LSAO (I4mm) by r2SCANh -> calculated band-gap energy 4.4 eV
LiBO2 (P3121) by HSE06 -> calculated band-gap energy 10.4 eV [expt.: LiBO2 (P21/c): optical gap 7.56 eV (vacuum-UV transmission cutoff)]
CeMgF<sub>6</sub> (Fm-3m) by HSE06 -> calculated band-gap energy 5.2 eV
PtCOI<sub>2</sub> (C2/c) by r2SCAN+D4 -> calculated band-gap energy 1.8 eV
BaB2Se4 (I4/m) by HSE06 -> calculated band-gap energy 3.2 eV
RbNbTeO<sub>6</sub> (Imma) by r2SCAN+rVV10 -> calculated band-gap energy 3.1 eV
tin(II) bromide iodide (Pnma) by HSE06 -> calculated band-gap energy 3.0 eV
W<sub>2</sub>O<sub>4</sub>NCl (Pm) by HSE06 -> calculated band-gap energy 1.4 eV
EuBe2P2 (P-3m1) by r²SCAN -> calculated band-gap energy 0.0 eV
Ni<sub>2</sub>ZnGa (P4/mmm) by r²SCAN -> calculated band-gap energy 0.0 eV
KAs<sub>4</sub>O<sub>6</sub>I (P6/mmm) by HSE06 -> calculated band-gap energy 3.6 eV
K2Ti2O5 (P4/nmm) by HSE06 -> calculated band-gap energy 4.7 eV